Simulation summary

rhombohedral Cd2PF [R-3m, #166] (under 2.5 GPa) was studied in PBEsol (remark: doubtful), where its density of states within about 0.2 eV of the Fermi level equals 0.037 states/eV per atom.
tetragonal Al5P2As2Sb [I-4m2, #119] was studied in GFN1-xTB (tight binding), where its lowest optical phonon at the zone centre (negative if imaginary) equals 10.58 cm⁻¹.
Ti3AlN [Pm-3m] (+3% uniaxial strain along [110]) was studied in RPBE, where its energy relative to the unstrained cell equals 3.083 meV/atom and its uniaxial stress, positive in tension equals 2.724 GPa.
rhombohedral Ga2NAs [R3m, #160] was studied in MACE-MPA-0 (machine-learned potential), where its energy of formation equals -0.14 eV/atom.
monoclinic Ti2SrBaO6 [Cm, #8] (+3% (001) biaxial strain) was studied in PBE, where its hole mass (harmonic mean over directions) equals 1.387 m_e, its energy relative to the unstrained cell equals 5.660 meV/atom and its mean in-plane stress, positive in tension equals 2.816 GPa.
hexagonal ordered Ga0.25Sc0.75N [P-6m2, #187] was studied in PBE (remark: without LO-TO splitting), where its top optical phonon equals 630 cm-1.
Within PBEsol, tetragonal ordered In0.5Al0.5Sb [P-4m2, #115] ([001] axis strained uniaxially by +2.4%) is found to have a hole mass (harmonic mean over directions) of 0.075 m_e, an energy relative to the unstrained cell of 2.368 meV/atom and a uniaxial stress, positive in tension of 1.121 GPa.
Sn2SiGeO8 [Immm] (-2.25% biaxial strain in the (001) plane, other dimensions held) was studied in PBEsol, where its theoretical smallest direct gap equals 2.064 eV.
Within HSE03, a freestanding sheet of BiSnSbSe4 is found to have a theoretical band gap of 0.75 eV.
Within r²SCAN, cubic RhFe3N [Pm-3m, #221] (+1.6% (111) biaxial strain, out-of-plane dimension fixed) is found to have a net moment of 1.95 μB/atom. As measured, unstrained RhFe3N (Pm-3m) has a net moment of 1.66 μB/atom (from the saturation magnetisation).
tetragonal GaMg6LiO8 [P4/mmm, #123] ([110] axis strained uniaxially by +1%) was studied in CHGNet 0.3.0 (machine-learned potential), where its energy relative to the unstrained cell equals 0.539 meV/atom and its uniaxial stress, positive in tension equals 1.803 GPa.
Within r²SCAN, trigonal In2O3 [P3_121, #152] (-1% (11-20) biaxial strain) is found to have a volume of 12.1 Å³/atom. As measured, unstrained In2O3 (R-3c) has a volume of 12.61 Å³/atom (diffraction).
Within PET-OMat-S (machine-learned potential), tetragonal ordered Hf0.75Ti0.25O2 [P-4m2, #115] is found to have a volume of 11.0 Å³/atom.
tetragonal AlZrC2 [P4/mmm, #123] was studied in PBE, where its bulk modulus equals 188 GPa.
Within PW91, WCu [P4/nmm] (-0.8% biaxial strain in the (100) plane) is found to have a theoretical band gap of 0.00 eV.
anosovite-type Ta3N5 (-3% (001) biaxial strain) was studied in PBEsol, where its volume equals 12.3 Å³/atom. As measured, unstrained Ta3N5 (Cmcm) has a volume of 12.82 Å³/atom (diffraction).
Within PBE, Ni4Zn [R-3m] (-0.8% uniaxial strain along [0001]) is found to have a lattice constant a of 2.543 Å, a lattice constant c of 30.32 Å, a density of 8.806 g/cm³, a mean distance to the nearest neighbour of 2.486 Å, a shortest distance from Zn to its first shell of neighbours of 2.534 Å and a longest distance from Zn to its first shell of neighbours of 2.543 Å.
Within PBE, zinc-blende GaP [F-43m] is found to have a shear modulus (Hill average) of 51.20 GPa, a Young's modulus (Hill average) of 125.6 GPa, an energy relative to the wurtzite structure of -9.40 meV/atom, a Poisson's ratio (Hill average) of 0.227 and a Vickers hardness (empirical estimate) of 7.732 GPa. When GaP (F-43m) is measured, the shear modulus is 56.5 GPa, the Young's modulus is 140 GPa, the Poisson's ratio is 0.31 (single crystal) and the Knoop hardness is 964 kgf/mm², or 9.45 GPa (zincblende).
Within PBE, tetragonal Cu2CeGe2 [I4/mmm, #139] (+1.5% (001) biaxial strain) is found to have a net moment of 0.12 μB/atom.
Within HSE06@PBE, orthorhombic SnSi5 [Imm2, #44] is found to have a theoretical smallest direct gap of 1.103 eV.
Within PBEsol, tetragonal BiCuO2 [P4mm, #99] is found to have a density of 9.047 g/cm³, a mean distance to the nearest neighbour of 2.105 Å, a lattice constant a of 4.025 Å, a lattice constant c of 3.451 Å and a mean distance from the Cu site to its 4 nearest neighbours of 2.036 Å.
tetragonal ordered Zr0.5Ti0.5Se2 [P-4m2, #115] was studied in PBEsol, where its volume equals 22.0 Å³/atom. In the lab, Zr0.5Ti0.5Se2 (P2/m) shows a volume of 23.13 Å³/atom (diffraction).
tetragonal Mn2BaAs2 [I4/mmm, #139] (magnetic moments reversed on every other (100) plane) was studied in AM05, where its net moment equals 0.00 μB/atom.
tetragonal Hf2Ti3C2N3 [I4/mmm, #139] (+1.6% (001) biaxial strain) was studied in PBE, where its lattice constant a equals 3.206 Å, its lattice constant c equals 21.75 Å, its density equals 8.421 g/cm³, its mean distance to the nearest neighbour equals 2.116 Å, its shortest distance from C to its first shell of neighbours equals 2.147 Å and its longest distance from C to its first shell of neighbours equals 2.370 Å.
orthorhombic Sn3SSe2 [Cmmm, #65] ([100]–[001] shear strain: +3.6%) was studied in SevenNet-l3i5 (machine-learned potential), where its energy relative to the unstrained cell equals 1.333 meV/atom and its shear stress equals 0.444 GPa.
Within PET-MAD-S 1.6+D3(BJ) (machine-learned potential), monoclinic TaInS2Se2 [Pm, #6] is found to have a lowest optical phonon at the zone centre (negative if imaginary) of -60.49 cm⁻¹.
Within PBE+D3(BJ), hexagonal ordered W0.5Mo0.5Se2 [P-6m2, #187] ([0001] axis strained uniaxially by -1.5%) is found to have a theoretical smallest direct gap of 1.308 eV. Measurements on unstrained W0.5Mo0.5Se2 (alloy, P63/mmc) find a smallest direct gap of 1.6 eV (80 K, reflectance).
Within PBEsol, zircon-type ThGeO4 ([100] axis strained uniaxially by -3%) is found to have a volume of 14.0 Å³/atom. Experimentally, unstrained ThGeO4 (I41/amd) has a volume of 14.24 Å³/atom (diffraction).
trigonal ordered W0.5Mo0.5Al5 [P312, #149] ([11-20] axis strained uniaxially by -1%) was studied in EAM (force field), where its energy relative to the unstrained cell equals 0.370 meV/atom and its uniaxial stress, positive in tension equals -0.749 GPa.
Within r2SCAN+rVV10, hexagonal ordered Si0.5Sn0.5 [P6_3mc, #186] (remark: doubtful: it includes the strain energy of another functional's geometry) is found to have an energy of formation of 0.17 eV/atom.
tetragonal Ti2TaBa3O9 [P4/mmm, #123] was studied in r²SCAN, where its volume equals 13.2 Å³/atom.
trigonal AgRbBr2 [P-3m1, #164] was studied in PBE, where its volume equals 32.5 Å³/atom.